DFT results

Within MACE-MPA-0 (machine-learned potential), tetragonal YPbPS (P4/mmm) (-1.5% (001) biaxial strain) is found to have a cell volume per atom of 24.2 Å³ per atom.

Sc2Ta2Al3 (P6/mmm) was studied in PET-MAD-S 1.6 (machine-learned potential), where its cell volume per atom equals 18.1 Å³ per atom.

hexagonal BaFe9P5 (P63/mmc) was studied in PBE, where its cell volume per atom equals 13.2 Å³ per atom.

In the lab, YTaO4 (P2/c) shows a volume of 12.25 Å³/atom (diffraction). tetragonal YTaO4 (yttrium tantalate) (P-4m2) was studied in PBEsol, where its cell volume per atom equals 11.2 Å³ per atom.

Experimentally, unstrained SrAu5 (P6/mmm) has a volume of 21.10 Å³/atom (diffraction). Within PET-OMat-S (machine-learned potential), hexagonal SrAu5 (P6/mmm) (-0.75% [0001] uniaxial strain) is found to have a cell volume per atom of 21.9 Å³ per atom.

Within PBEsol+D3, rhombohedral CdZnAsI (R3m) is found to have a cell volume per atom of 28.0 Å³ per atom.

In experiments on BaZrO3 (Pm-3m) at ambient pressure, the volume is 14.73 Å³/atom (diffraction). Within PBEsol, cubic barium zirconate (at 9 GPa) is found to have a cell volume per atom of 14.2 Å³ per atom.

In experiments on unstrained CaTiO3 (I4/mcm), the volume is 11.76 Å³/atom (298 K, diffraction). tetragonal calcium titanate (+1.2% (001) biaxial strain) was studied in PBE, where its cell volume per atom equals 11.7 Å³ per atom.

trigonal GaAlBN3 (P3m1) (at 8 GPa) was studied in PET-MAD-S 1.6 (machine-learned potential), where its cell volume per atom equals 8.9 Å³ per atom.

Within PET-MAD-S 1.6 (machine-learned potential), tetragonal ordered Na2S0.5Se0.5 (P4/mmm) (+2% (001) biaxial strain) is found to have a cell volume per atom of 25.1 Å³ per atom.

In the lab, TiO2 (P42/mnm) shows a volume of 10.39 Å³/atom (diffraction). Within PBE, TiO2 (Fd-3m) is found to have a cell volume per atom of 24.6 Å³ per atom.

orthorhombic BaSrFeF6 (Aea2) was studied in PBE+U, where its cell volume per atom equals 17.2 Å³ per atom.

TiSi (Cmmm) was studied in PET-MAD-S 1.6 (machine-learned potential), where its cell volume per atom equals 14.5 Å³ per atom.

In experiments on unstrained GaS (P63/mmc), the volume is 21.57 Å³/atom (diffraction). β-GaS (P63/mmc) (+2% biaxial strain in the (0001) plane) was studied in MACE-MPA-0+D3(BJ) (machine-learned potential), where its cell volume per atom equals 23.0 Å³ per atom.

Experimentally, Cs2NaYCl6 (Fm-3m) has a volume of 30.97 Å³/atom (diffraction). Within PBEsol, double perovskite cesium sodium yttrium chloride is found to have a cell volume per atom of 30.0 Å³ per atom.

Within PET-OMAD-S (machine-learned potential), tetragonal AgInCr2O8 (I-4) (-0.8% (001) biaxial strain) is found to have a cell volume per atom of 11.2 Å³ per atom.

trigonal Al3BP3Sb (P3m1) was studied in PBEsol, where its cell volume per atom equals 20.0 Å³ per atom.

When SnSe (Fm-3m) is measured, the volume is 27.27 Å³/atom (diffraction). rock-salt SnSe (Fm-3m) was studied in r2SCAN, where its cell volume per atom equals 27.3 Å³ per atom.

MoWCr2N2 (P4mm) was studied in PET-OMat-S (machine-learned potential), where its cell volume per atom equals 10.7 Å³ per atom.

Measurements on Sb2S3 (Pnma) find a volume of 24.33 Å³/atom (225 K, diffraction). orthorhombic Sb2S3 (antimony trisulfide) (Pnma) was studied in r2SCAN+D3(BJ), where its cell volume per atom equals 24.6 Å³ per atom.

Within PET-OMat-S (machine-learned potential), GaGeN2 (P63/mmc) is found to have a cell volume per atom of 12.3 Å³ per atom.

monoclinic Nb3Co3SnGeSi2 (Pm) was studied in r2SCAN, where its cell volume per atom equals 15.5 Å³ per atom.

In experiments on Co (Fm-3m), the volume is 11.13 Å³/atom (291 K, diffraction). Within MACE-MPA-0 (machine-learned potential), fcc cobalt is found to have a cell volume per atom of 10.9 Å³ per atom.

Within PET-OMat-S (machine-learned potential), rhombohedral InBNP (R3m) is found to have a cell volume per atom of 14.1 Å³ per atom.

Within PBEsol, tetragonal Zr2N2O (I4/mmm) (at 4.5 GPa) is found to have a cell volume per atom of 17.0 Å³ per atom.

Ag2InGaSe4 (I-4) was studied in PBEsol, where its cell volume per atom equals 25.8 Å³ per atom.

In the lab, Au5Sn (R32) shows a volume of 17.88 Å³/atom (diffraction). ζ′-Au5Sn was studied in PW91, where its cell volume per atom equals 19.0 Å³ per atom.

Within MACE-MPA-0+D3(BJ) (machine-learned potential), rhombohedral CsCdAs3O6 (R3) is found to have a cell volume per atom of 20.3 Å³ per atom.

monoclinic PtPdTeSe3 (Pc) (+1% (001) biaxial strain) was studied in optB88-vdW (remark: doubtful: it relaxed to a cell whose proportions differ from the given one's by over 8%), where its cell volume per atom equals 24.9 Å³ per atom.

In experiments on K2TeOF4 (Cmcm) at ambient pressure, the volume is 17.95 Å³/atom (diffraction). orthorhombic K2TeOF4 (Cmcm) (at 20 GPa) was studied in r2SCAN, where its cell volume per atom equals 12.5 Å³ per atom.

Within PBEsol, tetragonal ordered In0.5Al0.5Sb (P-4m2) (-1% (110) biaxial strain) is found to have a cell volume per atom of 31.5 Å³ per atom.

tetragonal CuSbF2Cl2 (P4mm) was studied in LDA, where its cell volume per atom equals 16.7 Å³ per atom.